Computed values

formula & symmetry & system & method & remark & result & experimental value \\
\hline
cobalt monoboride & Pnma & (210) slab & RPBE & - & energy of oxygen adsorption with the revised Perdew–Burke–Ernzerhof (RPBE) functional -0.32 eV; energy of carbon adsorption with the revised Perdew–Burke–Ernzerhof (RPBE) functional 2.76 eV; RPBE adsorption energy of C relative to that of O 3.074 eV & - \\
strontium copper oxide Sr4Cu2O7 & C2/m & (112) slab & r²SCAN & - & surface energy γ 0.6 J/m² & - \\
Ba3ZrRu2O9 & P63/mmc & - & r²SCAN & - & mean atomic volume 14 Å³ per atom & volume 13.76 Å³/atom (diffraction) \\
rubidium oxide Rb5O2 & C2/m & - & r²SCAN+rVV10 & - & percentage area of the main crystallographic form in the equilibrium habit 42 %; equilibrium morphology flatness 1.706 & - \\
CaO48Pb15Sb8Tm8 & P1 & - & r²SCANh & 4f levels left out & calculated band gap with SOC 3.78 eV & - \\
AlB2-type calcium diboride & - & - & r²SCAN & - & enthalpy of formation -0.2 eV/atom & - \\
Mg-Ag-Zn compound Mg4Ag3Zn & R-3m & - & r²SCAN & - & D_calc 5.65 g/cm3; E_hull (compound itself excluded from the hull) 16 meV per atom; E_coh per atom 2.29 eV/atom; DOS(EF) 0.26 per eV per atom & - \\
hafnium zirconium carbide Hf2Zr2C3 & C2/c & - & r²SCAN & - & net magnetic moment μ 0.0 μB/atom & - \\
La-Pt-Al compound La2Pt6Al & R-3m & - & r²SCAN & - & D_calc 14.27 g/cm3; E_hull (compound itself excluded from the hull) 91 meV per atom; E_coh per atom 6.09 eV/atom; DOS(EF) 0.45 per eV per atom & - \\
SbSeZr & Immm & - & r²SCAN+rVV10 & - & mean atomic volume 23 Å³ per atom & - \\
CuCd3AlTe5 & C2221 & - & an optimally tuned hybrid (PBE-based, with a spin-orbit correction) & - & calculated band gap indirectness (E_dir − Eg) from the optimally tuned hybrid 0.00 eV & - \\
titanium rhodium silicide TiRhSi & Pnma & (210) slab & r²SCAN & - & workfunction 4.6 eV & - \\
silver cadmium antimonide AgCdSb & F-43m & - & r²SCAN & - & net magnetic moment μ 0.0 μB/atom & - \\
Be8Cd8Sn16SbP31 & P1 & - & r²SCANh & - & calculated band gap 1.5 eV & - \\
hexagonal GST & P-3m1 & - & vdW-DF-cx & - & net magnetic moment μ 0.0 μB/atom & - \\
Pt-Pb compound PtPb2 & I4/mcm & - & r²SCAN+rVV10 & - & enthalpy of formation -0.2 eV/atom & - \\
Sc-Ni compound ScNi & Pm-3m & - & r²SCAN+rVV10 & - & net magnetic moment μ 0.0 μB/atom & - \\
Ba2Pd3In5 & Ibam & interstitial F & r²SCAN & - & Eb of one added F atom 3.79 eV; effective volume of one added fluorine atom 11.1 Å3; change in total magnetization of the cell upon insertion of one F atom 0.00 Bohr magnetons & - \\
Sr7Al16SnSi16O64 & P-3 & - & r²SCAN & - & net magnetic moment μ 0.0 μB/atom & - \\
CdN2Si & Pna2_1 & - & HSE06 & - & calculated minimum direct band gap 3.35 eV & - \\
Mg32Nb15O72Sb & P3 & - & r²SCAN & - & net magnetic moment μ 0.0 μB/atom & - \\
PS4Sc5 & Immm & - & r²SCAN & - & electrical resistivity at 300 K 26 micro-ohm cm & - \\
discandium carbide & P-3m1 & phosphorus in an interstitial position (P_i) & r²SCAN & - & Eb of one added P atom 2.61 eV; effective volume of one added phosphorus atom 17.3 Å3; change in total magnetization of the cell upon insertion of one P atom 0.00 Bohr magnetons & - \\
CaAlB3O7 & Cmme & - & r²SCAN & - & surface oxygen vacancy formation energy 6.58 eV & - \\
Sr16ZrSi7O32 & P1 & no spin & r²SCAN0 & - & calculated band gap 7.2 eV & - \\
barium gallium tin nitride Ba2GaSnN & P2_1/m & (100) slab & r²SCAN & - & workfunction 1.8 eV & - \\
AlB2-type lutetium disilicide & - & - & r²SCAN & - & enthalpy of formation -0.4 eV/atom & - \\
CdIn4SSb4 & R3m & (11-20) slab & RPBE & relaxed again to a volume 9% larger than its try's & energy of oxygen adsorption with the revised Perdew–Burke–Ernzerhof (RPBE) functional 0.93 eV; CO adsorption energy using the revised PBE functional of Hammer, Hansen and Nørskov -0.05 eV; DFT-RPBE adsorption energy of atomic oxygen minus that of CO 0.98 eV & - \\
indium monosulfide & I4/mmm & - & HSEsol & - & calculated band gap 0.6 eV & InS (β, orthorhombic, Pnnm): band gap 2.07 eV (indirect) \\
molybdenum silicide Mo2Si & I4/mcm & (321) slab & r²SCAN & - & surface energy γ 2.7 J/m² & - \\
Tm-Ru-Zn compound TmRuZn & Imma & - & r²SCAN & 4f moments left out & max. atomic moment 0.55 Bohr magnetons; Js 0.11 T; magnitude of the spin polarisation of the Fermi-level density of states 9 %; energy of the lowest non-ferromagnetic order relative to the ferromagnetic state 8 meV per magnetic atom & - \\
O32Se7SiTe8 & P1 & - & r²SCANh & - & enthalpy of formation -1.0 eV/atom & - \\